When unstrained SiC (4H, P63mc) is measured, the band gap is 3.2 eV (scanning tunnelling spectroscopy). SCAN predicts that 4H-SiC (biaxially strained by +1% in the (10-10) plane) has a calculated bandgap of 2.44 eV.

DFT (PBE) predicts that rhombohedral K4ZnP2 (R-3m) (biaxially strained by +1% in the (0001) plane) has a calculated bandgap of 0.98 eV.

LAK predicts that orthorhombic Ba2In2O5 (Ima2) (uniaxially strained by +2% along [100]) (remark: doubtful) has a reciprocal of the direction-averaged inverse hole effective mass of 0.724 m0.

rev-vdW-DF2 gives monoclinic ordered PbS0.5Se0.25Te0.25 (Pm) (biaxially strained by +1.5% in the (100) plane) a strain energy of 2.309 meV per atom and an avg. in-plane stress (+ = tension) of 0.815 GPa.

DFT (r2SCAN) gives diopside (CaMgSi2O6) (C2/c) (+2% biaxial strain in the (001) plane) an electron band mass of 0.45 m0.

WC gives tetragonal Mg2Co3Cu3C2 (P-4m2) a D(E) averaged from about 0.2 eV below to about 0.2 eV above EF of 0.590 states/eV per atom.

LAK gives orthorhombic ZrSi (Cmmm) a D(E) averaged from about 0.2 eV below to about 0.2 eV above EF of 0.393 states/eV per atom and an average vF of 5.128 10⁵ m/s.

PET-OMat-S (machine-learned potential) predicts that tetragonal Sr2TiNbO6 (P4/mmm) (biaxially strained by -3% in the (001) plane) has a mean atomic volume of 12.5 Å³ per atom.

DFT (PBEsol) gives monoclinic GaAl2Sb3 (Cc) a volumetric mass density of 4.653 g/cm^3, a nearest-neighbor distance averaged over all atoms of 2.656 angstrom, a unit-cell edge length a of 7.532 angstrom, a unit-cell edge length b of 13.05 angstrom, a unit-cell edge length c of 7.532 angstrom and a cell angle beta (conventional cell) of 109.4 deg.

DFT (LDA) predicts that trigonal Sc2AlN3 (P-3m1) has an E_f of -2.10 eV/atom.

HSE06@PBE gives tetragonal Li2Pd4BiAsO8 (P4mm) a calculated lowest direct bandgap of 2.068 eV.

DFT (PBEsol) predicts that tetragonal Cu2GaVSe4 (I-4) has a magnetic moment per atom of 0.25 Bohr magnetons per atom.

CHGNet 0.3.0 (machine-learned potential) gives tetragonal La2IrIn8 (P4/mmm) (biaxially strained by +3.6% in the (001) plane) a strain energy of 6.057 meV per atom and an avg. in-plane stress (+ = tension) of 1.099 GPa.

GFN1-xTB (tight binding) gives In6SbAs5 (P3m1) (remark: without LO-TO splitting) a highest Γ-point phonon frequency of 238 cm⁻¹.

DFT (PBE) predicts that tetragonal InSc4Al2N7 (I4mm) (remark: doubtful: the gap is so narrow that the bands may be inverted) has a reciprocal of the direction-averaged inverse hole effective mass of 0.586 m0.

DFT (PBEsol) gives a sheet of ordered AsSeBr0.25Cl0.25I0.5 an ionization energy of 5.36 eV.

DFT (PBEsol) gives trigonal CuZnS2 (P3m1) (biaxially strained by +1% in the (0001) plane) an ε⊥ (normal to the (0001) plane) of -0.704 %.

DFT (PBEsol) predicts that cubic SnS2 (Fd-3m) has a mean atomic volume of 23.1 Å³ per atom.

DFT (PBEsol) predicts that InAl3As2N2 (C2) has a volumetric mass density of 4.672 g/cm^3, a nearest-neighbor distance averaged over all atoms of 2.089 angstrom, a unit-cell edge length a of 11.03 angstrom, a unit-cell edge length b of 5.098 angstrom, a unit-cell edge length c of 5.253 angstrom and a cell angle beta (conventional cell) of 115.9 deg.

DFT (PBEsol) gives monoclinic YLuSi2O7 (C2) a lowest zone-center optical phonon frequency (negative if imaginary) of 99.63 cm⁻¹.

DFT (PBEsol) predicts that KBaFe4As4 (C2/m) (+1.5% biaxial strain in the (100) plane) has a D(E) averaged from about 0.2 eV below to about 0.2 eV above EF of 0.831 states/eV per atom, a spin polarization near the Fermi level of -35.98 %, a maximum local spin moment of 0.472 Bohr magnetons, a strain energy of 2.633 meV per atom and an avg. in-plane stress (+ = tension) of 1.048 GPa.

Measurements on LiH (Fm-3m) find a highest zone-centre phonon of 590.4 cm⁻¹ (zone-centre TO phonon). PBE+D3(BJ) gives LiH (Fm-3m) (remark: without LO-TO splitting) a highest Γ-point phonon frequency of 704 cm⁻¹.

MACE-MPA-0 (machine-learned potential) predicts that tetragonal LaAgBiSb (P4/nmm) has an E_f of -0.71 eV/atom.

DFT (LDA) gives tetragonal ordered In0.5Al0.5N (P-4m2) an energy relative to the P-6m2 phase of -307.8 meV per atom.

DFT (PBE) gives tetragonal CsRbMnCl4 (I4mm) (magnetic ordering: ferromagnetic) an elastic Debye temperature θD of 169.1 K.

MACE-MPA-0 (machine-learned potential) gives hexagonal Mn2PCl (P-6m2) a B0 of 47 GPa.

PBEsol+D3(BJ) predicts that tetragonal KMgP (P4/nmm) has an electron band mass of 0.28 m0.

DFT (PBEsol) gives trigonal TiSi2C3 (P3m1) a unit-cell edge length a of 3.147 angstrom, a unit-cell edge length c of 15.64 angstrom, a volumetric mass density of 3.469 g/cm^3, a nearest-neighbor distance averaged over all atoms of 1.910 angstrom, a shortest C nearest-neighbour distance of 1.862 angstrom and a longest C–X distance (X = first-shell neighbor) of 2.070 angstrom.

PW91 gives trigonal GeBiSb3Te7 (P3m1) (remark: doubtful: the gap is so narrow that the bands may be inverted) a reciprocal of the direction-averaged inverse hole effective mass of 0.062 m0.

DFT (PBE) gives monoclinic Sn2CO6 (C2) (remark: doubtful) a unit-cell edge length c of 5.946 angstrom.

HSEsol predicts that a sheet of WSeS (remark: doubtful) has an ionization energy of 5.53 eV.

DFT (PBE) gives orthorhombic ordered Ca0.5Sr0.5HfO3 (Pmm2) (remark: doubtful) an E_f of -3.26 eV/atom.